NbWSe4 [Cm], isolated sheet, 1L nanosheet; DFT (PBE) (remark: doubtful: it includes the strain energy of another functional's geometry); formation energy from the elements -0.7 eV atom⁻¹
cubic BaF2, (111) surface plane, 3.6 Å slab; DFT-LDA; calculated direct band gap 5.739 eV; vs measured: bulk BaF2 (Fm-3m): smallest direct gap = 11.0 eV (far-UV reflectance)
tetragonal PbTiO3 [P4mm]; DFT (PBE); a 3.840 Å; length of lattice vector c 4.775 Å; vs measured: a = 3.902, c = 4.147 Å (tetragonal)
Ti4InAlN2 [P-6m2]; DFT-LDA; density of electronic states g(E) within roughly 0.4 eV on either side of the Fermi level 0.495 states/eV per atom
Ti3Ta3Al2C4 [P-3m1], neutral native Ti interstitial, 48-atom supercell, referenced to the pure elements; DFT (PBE) (remark: doubtful: it includes the strain energy of another functional's geometry); defect formation enthalpy ΔHf 3.3 eV
MoSeTe [Pm], Cl substitutional on Se (site 1 of 4), 1 of 8 replaced; r2SCAN+D3(BJ); substitution energy -0.7 eV
BiIr2NbS8, neutral Ir vacancy (site 2 of 2) in a sheet, supercell size: 36 atoms; r2SCAN meta-GGA; IP 5.8 eV
TiPt8 [I4/mmm]; CHGNet 0.3.0 (machine-learned potential); volume per atom 16 Å³/atom; vs measured: volume = 14.96 Å³/atom (diffraction)
Li7VAs4 [C2/c]; DFT (PBEsol); a 13.27 Å; lattice constant b 6.016 Å; length of lattice vector c 11.91 Å; conventional-cell β 116.7 deg
AlTaO4 [C2/m]; DFT (PBEsol); a 12.19 Å; lattice constant b 3.792 Å; length of lattice vector c 6.467 Å; density 6.347 g cm⁻³; mean nearest-neighbor separation 1.871 Å; conventional-cell β 107.7 deg; vs measured: a = 12.135, b = 3.776, c = 6.449 Å (database entry for the structure in Z. Anorg. Allg. Chem. 596, on the paper's own axes); AlTaO4 (alumotantite, Pbcn): density = 7.47 g/cm³
CsI [Fm-3m], (110) surface, 16.7 Å film; HSE06@PBE; IP 5.8 eV; vs measured: CsI (Pm-3m): ionisation energy = 6.45 eV (photoelectric threshold)
FeCo3 [P-6m2], (11-20) surface plane, 7.4 Å slab; DFT (PBEsol); work function Φ 4.4 eV
NbWMo2Se8 [P-6m2], neutral Se vacancy (site 3 of 4), 36-atom supercell, referenced to the pure elements; rev-vdW-DF2; defect formation enthalpy ΔHf 3.1 eV
CsInTe3 [P21/c], (010) surface plane, 6.6 Å slab; PET-OMat-S (machine-learned potential); surface formation energy 0.1 J m-2
TiSiO4 [C2]; DFT (PBEsol); a 9.160 Å; lattice constant b 5.189 Å; length of lattice vector c 9.151 Å; density 2.138 g cm⁻³; mean nearest-neighbor separation 1.695 Å; conventional-cell β 91.89 deg
HfZrS2Se2 [P2/m]; PBE0@PBE; calculated band gap 1.7 eV
beta-Si3N4; DFT (PBE); a 7.686 Å; length of lattice vector c 2.934 Å; vs measured: a = 7.586, c = 2.902 Å (β)
B1 CaS, (001) surface plane, 8.5 Å slab; PW91; electron affinity χ 2.3 eV
Ta2ZrPtSe8 [C2]; optB88-vdW (remark: doubtful: it includes the strain energy of another functional's geometry); formation energy from the elements -0.8 eV atom⁻¹
LaFeSi [P4/nmm], Co substitutional on Fe, 1 of 8 replaced; DFT (PBEsol); density of electronic states g(E) within roughly 0.4 eV on either side of the Fermi level 0.788 states/eV per atom
K2RbCl3 [I4/mmm], Br substitutional on Cl (next to 2 K and 4 Rb), 1 of 15 replaced; DFT-LDA (remark: doubtful: it includes the strain energy of another functional's geometry); substitution energy 0.4 eV
HfOTe [P3m1], (11-20) surface plane, 8.8 Å slab; r2SCAN meta-GGA; calculated direct band gap 1.479 eV
Pb4SnSeTe2S2 [Imm2]; DFT (PBE); density 7.271 g cm⁻³; mean nearest-neighbor separation 3.000 Å; a 4.394 Å; lattice constant b 6.265 Å; length of lattice vector c 22.33 Å; mean Te–neighbor distance (6 nearest neighbors) 3.197 Å
CoFe, (110) slab, film thickness ~10 Å; r2SCAN meta-GGA; net magnetic moment μ 2.3 μB/atom
InAl2P3, (010) slab, ~12 Å thick ({110} of the parent cubic lattice), outermost P replaced by Sb; LAK; electron affinity χ 3.9 eV
alpha-GeTe [R3m], (11-20) surface, 16.6 Å film; DFT (PBEsol); IP 4.7 eV
MnBiInTe4 [R3m], isolated sheet, 2 monolayers; PBE+D3(BJ); density of electronic states g(E) within roughly 0.2 eV on either side of the Fermi level 0.353 states/eV per atom; electron spin polarization in an energy window around EF 21.23 %; largest local magnetic moment (spin contribution) 4.095 Bohr magnetons
Ta2NbWO6 [Cm]; PET-MAD-S 1.6 (machine-learned potential); G_VRH 107.8 GPa; polycrystalline Young's modulus (Hill) 275.9 GPa; largest normal-mode wavenumber at the simulation cell's Brillouin-zone center 657.9 cm⁻¹; mixing enthalpy with respect to Cm TaNbO3 and Cm TaWO3 1.291 meV/atom; polycrystalline Poisson's ratio ν (Hill average) 0.279; polycrystalline longitudinal sound velocity 5.713 km/s
Ta2NbW3C5 [P1]; PET-MAD-S 1.6 (machine-learned potential); formation energy from the elements -0.3 eV atom⁻¹
1T-TiSe2, isolated sheet, 1L nanosheet; DFT-LDA; work function Φ 5.6 eV
Pb6SnS7 [R-3m], P substitutional on S (site 1 of 4), 14.3% P-doped; DFT (PBEsol); calculated highest occupied to lowest unoccupied eigenvalue gap 0.000 eV
L10 AgPd [P4/mmm]; PET-MAD-S 1.6 (machine-learned potential); K0 123 GPa